DFT results

Formula  Symmetry  Case  Method  Remark  Result  experimental value
Li3PSe4  P-43m  -  PET-OMAD-S (machine-learned potential)  -  average volume per atom 30.0 A^3/atom  -
tetragonal In2AsSb  P-4m2, #115  -  PET-OMAD-S (machine-learned potential)  without LO-TO splitting  maximum zone-center phonon frequency (no LO-TO splitting) 198 cm⁻¹  -
platinum  -  -  WC  -  N(E) within ~0.2 eV of EF 1.785 states/eV per atom; average vF 4.388 10⁵ m/s  -
tetragonal diplatinum silicide  P4/nmm, #129  -  DFT-HSE06  -  calculated energy band gap 0.00 eV  -
Rh4NiRuAl6  I4/mmm  -  DFT (LDA)  -  N(E) within ~0.4 eV of EF 0.301 states/eV per atom  -
Mg3Zn3S2Se2Te2  C2  -  r2SCAN+SOC  -  formation energy -1.07 eV atom⁻¹  -
In5AlP4Sb2  P3m1  -  DFT-PBEsol  -  average volume per atom 27.4 A^3/atom  -
triclinic BaB2ZrS3O3  P1, #1  -  DFT-PBEsol  -  average volume per atom 17.3 A^3/atom  -
monoclinic intermetallic TaW2Mo  C2/m, #12  -  EAM (force field)  -  average volume per atom 16.3 A^3/atom  -
monoclinic barium silver arsenide Ba4AgAs  P2/m, #10  -  rVV10  without LO-TO splitting  maximum zone-center phonon frequency (no LO-TO splitting) 126 cm⁻¹  -
triclinic Cs3RbPd2TeSe3  P1, #1  -  DFT-r2SCAN  -  harmonic mean of the directional hole effective masses 1.343 mₑ; frequency of the highest optical mode at Γ in the computed cell 217.6 cm⁻¹; mixing energy relative to Cs3RbPd2Te4 and Cs3RbPd2Se4 in the C2 structure 8.776 meV atom⁻¹  -
orthorhombic intermetallic CsKAuBi  Ama2, #40  -  AM05  doubtful  harmonic mean of the directional hole effective masses 1.034 mₑ  -
monoclinic indium mercury bismuth arsenide InHgBi2As2  Pm, #6  -  DFT-HSE06  -  average volume per atom 27.5 A^3/atom  -
Zr2Ta3Ir  R-3m  -  optB88-vdW  doubtful: it includes the strain energy of another functional's geometry  formation energy -0.38 eV atom⁻¹  -
cubic cesium silver lead fluoride Cs2AgPbF6  Fm-3m, #225  -  DFT-HSE06  -  Poisson's ratio (Hill) 0.353; isotropic aggregate VP 3.201 km s⁻¹; vt (polycrystal) 1.524 km s⁻¹; Debye temperature from elastic constants 187.4 K  -
rhombohedral magnesium telluride  R3m, #160  -  r2SCAN0  doubtful: the k-mesh, or the interpolation on it, may be too coarse  calculated energy band gap 4.26 eV  MgTe (F-43m): band gap = 3.5 eV (quoted in the Experimental column of Table 1)
monoclinic SnSiGe2  Pm, #6  +2% uniaxial strain along [010]  PET-OMAD-S (machine-learned potential)  without LO-TO splitting  maximum zone-center phonon frequency (no LO-TO splitting) 368 cm⁻¹  -
trigonal HgZn5S5Se  P3m1, #156  -  PET-MAD-S 1.6 (machine-learned potential)  -  average volume per atom 21.1 A^3/atom  -
orthorhombic tungsten molybdenum nitride WMo3N4  Pmm2, #25  -  DFT (LDA)  -  N(E) within ~0.2 eV of EF 0.546 states/eV per atom  -
ScInGaN3  P3m1  -0.75% uniaxial strain along [0001]  TM  -  average volume per atom 11.2 A^3/atom  -
orthorhombic Fr4Au4Se3S  Imm2, #44  -  DFT-PBEsol  -  direction-averaged optical dielectric constant 4.851; orientationally averaged refractive index in the long-wavelength limit 2.203  -
trigonal intermetallic Cu2Al3  P-3m1, #164  -  r2SCAN-L  -  average volume per atom 14.6 A^3/atom  -
tetragonal intermetallic Mg2Y2HgAu3  I4mm, #107  -  DFT-PBEsol  -  formation energy -0.66 eV atom⁻¹  -
orthorhombic In5AsP2SO2  Pmm2, #25  -  MACE-MPA-0+D3(BJ) (machine-learned potential)  -  frequency of the highest optical mode at Γ in the computed cell 474.9 cm⁻¹  -